DFT results

When CsVO3 in Pbcm is calculated with SCAN, the calculated minimum direct band gap is 3.50 eV.
We ran G0W0 from HSE06 on Ba3Dy2P4S16 in Pbcn (on the r2SCAN structure) (remark: 4f levels left out) and found that its calculated minimum direct band gap is 4.36 eV.
We ran r²SCANh on Sr<sub>2</sub>AlNbO<sub>6</sub> in Fm-3m, cubic and found that its calculated minimum direct band gap is 4.37 eV.
When BiSbTeSe<sub>2</sub> in R3m, rhombohedral is calculated with r²SCAN+rVV10, the calculated minimum direct band gap is 0.58 eV. When BiSbTeSe2 (tetradymite solid solution, R-3m) is measured, the band gap is 0.3 eV (77 K, scanning tunneling spectroscopy).